1. trisodium hexafluoroaluminate [Fm-3m]: HSE06, on the structure from r2SCAN+rVV10 ε∞ (HSE06) 1.79
2. Al2TeSe4 [I4/m]: r2SCAN+rVV10 computed energy gap 1.7 eV
3. ScBaNaH6 [P-6]: r2SCAN+rVV10 magnetic moment per atom 0.0 μ_B/atom
4. PbFCl-type CaBrF [P4/nmm]: r²SCAN electronic contribution to the dielectric constant from r2SCAN 3.12
5. LuSbTe [P4/nmm]: GGA-PBEsol ρ(300 K) for 8 nm × 8 nm wire 46.9 μΩ·cm
6. TcHf2H [I-4m2]: GGA-PBEsol computed energy gap 0.0 eV
7. CaGeP2S6 [P21]: r2SCAN, of the electrons alone, at long wavelengths refractive index (RI) 2.401, optical anisotropy Δn 0.260
8. NiAs-type vanadium monophosphide: r²SCAN spectral bandwidth of optical hyperbolicity 0.00 eV, CIELAB chroma 4, lightness in CIE L*a*b* colour space 75, redness (a*) 3, b* 3, minimum ħω_p over polarizations 2.15 eV
9. Ti2ScNaN4 [R-3m]: DD-r2SCANH DD-r²SCANH direct–fundamental gap difference Eg,dir − Eg 0.70 eV
10. MoTa [P4/nmm]: r²SCAN E_f -0.2 eV per atom
11. Ti2BeN3 [P63mc]: r2SCAN+rVV10 E_f -1.6 eV per atom
12. Au3CsS2 [P-3m1]: r²SCAN ρ_calc 7.25 g/cc, cohesive energy per atom 3.38 eV per atom
13. K2BeSiS4 [C2]: r²SCAN magnetic moment per atom 0.0 μ_B/atom
14. ZnPd5Mg2B2 [P4/mbm]: PBEsol, quasi-harmonic to first order orientationally averaged linear TEC α at room temperature (GGA-PBEsol) 12.6 ppm/°C, average linear thermal expansion coefficient from 300 to 1000 K calculated with PBEsol 13.5 ppm/°C, GGA-PBEsol mean Grüneisen coefficient at room temperature 2.03, thermal pressure coefficient αK_T at room temperature (PBEsol) 5.75 MPa/K
15. PbPdCa [P-62m]: r²SCAN spectral bandwidth of optical hyperbolicity 0.00 eV, CIELAB chroma 11, lightness in CIE L*a*b* colour space 82, redness (a*) -6, b* 9, minimum ħω_p over polarizations 3.35 eV
16. NaNbO4H2 [Fdd2]: GGA-PBEsol magnetic moment per atom 0.0 μ_B/atom
17. arsenopyrite-type RuSbTe [P21/c]: r2SCAN+rVV10 minimum optical phonon frequency at q = 0 83 cm^-1, highest Γ-point phonon frequency including LO–TO splitting 280 cm^-1, mean polar phonon frequency 186 cm^-1
18. delafossite CuLaO2: r2SCAN, harmonic lowest Γ-point optical phonon frequency (r2SCAN, negative if imaginary) 115 cm^-1, largest vibrational wavenumber at the Brillouin-zone centre (r2SCAN, LO shift omitted) 651 cm^-1, minimum r2SCAN phonon frequency at cell-doubling zone-boundary points (negative if imaginary) 22 cm^-1, wavenumber of the largest imaginary mode at the r²SCAN level (written as negative, 0 if absent) 0 cm^-1, maximum phonon frequency (r2SCAN) 709 cm^-1, average phonon frequency (r2SCAN) 268 cm^-1; vs experiment: highest zone-centre phonon = 652 cm⁻¹ (3-layer polytype, powder, Raman)
19. AgNa2RbO2 [Pnnm]: HSE06 computed minimum direct band gap 3.27 eV
20. iron tetranitride [P-1]: r2SCAN, from the optical spectrum free-carrier plasma energy 1.76 eV
21. Cs2NaRhF6 [Fm-3m]: HSE06 computed energy gap 4.4 eV
22. V2Ta2PbO11 [R-3m]: r²SCAN magnetic moment per atom 0.0 μ_B/atom
23. stannous monofluorophosphate [P-3]: r2SCAN+rVV10 ρ_calc 3.44 g/cc, energy above the lowest-energy combination of other phases 73 meV per atom, cohesive energy per atom 4.94 eV per atom
24. PtSrBa [Pnma]: r²SCAN ρ_calc 6.95 g/cc, energy above the lowest-energy combination of other phases 66 meV per atom, cohesive energy per atom 3.82 eV per atom, density of states at the Fermi energy 0.31 per eV per atom